DFT (PBEsol) run on cubic AlCuCo (space group #216), (110)-oriented surface, t_film = 3.9 Å finished: work function = 4.37 eV
DFT (PBE) run on tetragonal AlLaGe (space group #109), (110)-oriented surface, t_film = 4.5 Å finished: work function = 3.37 eV
DFT (PBEsol) run on WMoN2 (space group Cm), neutral W-on-Mo antisite (site 2 of 2), 24-atom cell, from the pure elements finished: formation enthalpy = 0.49 eV
revPBE+D3(BJ) run on cubic Cd (space group #225), (001)-oriented surface, t_film = 6.8 Å (remark: doubtful) finished: DOS near EF (about ±0.2 eV) = 0.455 states/eV per atom
DFT (PBEsol) run on rhombohedral SnHf (space group #166), (11-20)-oriented surface, t_film = 6.4 Å finished: work function = 3.60 eV
WC run on tetragonal NiCoFe2 (space group #123) (remark: doubtful: it includes the strain energy of another functional's geometry) finished: enthalpy of formation = 0.01 eV per atom
DFT-LDA run on tetragonal Al4Ba (space group #139), neutral V_Ba, biaxially strained by +1.5% in the (001) plane, cell of 25 atoms finished: avg. 1NN radial relaxation around the defect (+ outward, − inward) = -0.023 angstrom, maximum host-atom displacement Δr_max = 0.036 angstrom
DFT-LDA run on B1 HfC finished: DOS near EF (about ±0.4 eV) = 0.149 states/eV per atom, G_Hill = 196.4 GPa, E_VRH = 473.5 GPa, second-order elastic constant C11 = 576.1 GPa, second-order elastic constant C12 = 114.0 GPa, second-order elastic constant C44 = 176.1 GPa [lab value: shear modulus = 179 GPa (rock salt), Young's modulus = 464 GPa, C11 = 500 GPa, C12 = 114 GPa (B1 NaCl, 298 K), C44 = 180 GPa]
PBE+D3(BJ) run on Al6SbP2As3 (space group P31m) (remark: doubtful: it includes the strain energy of another functional's geometry) finished: enthalpy of formation = -0.40 eV per atom
SevenNet-0 (machine-learned potential) run on tetragonal SnZrBa3O7 (space group #107), neutral V_Ba (site 1 of 3), 24-atom cell, μi = μi(pure element) finished: formation enthalpy = 7.70 eV
DFT (PBEsol) run on SnSi2GeO8 (space group C2) finished: computed energy band gap = 3.38 eV
PBE0 run on W4S3Se4Te (space group P3m1), Bi substituting for Se (site 3 of 4), 1 in 12 (remark: doubtful) finished: computed energy of the lowest unoccupied state relative to the highest occupied state = 0.000 eV
r2SCAN meta-GGA run on tetragonal perovskite VPbO3, H_O (1-fold site), 1 out of 18 finished: total magnetization of the cell = 1 Bohr magnetons, largest atomic spin magnetic moment = 1.749 Bohr magnetons
SevenNet-0 (machine-learned potential) run on monoclinic ordered Sc0.6Al0.4N (space group #12) finished: enthalpy of formation = -1.60 eV per atom
DFT-LDA run on monoclinic SnSSe (space group #11), two-dimensional crystal, 1-layer-thick film finished: ionization potential = 6.37 eV
PET-OMat-S (machine-learned potential) run on In2Al3P5 (space group Cm), neutral Al vacancy (site 1 of 2), 30-atom cell, from the pure elements finished: formation enthalpy = 5.04 eV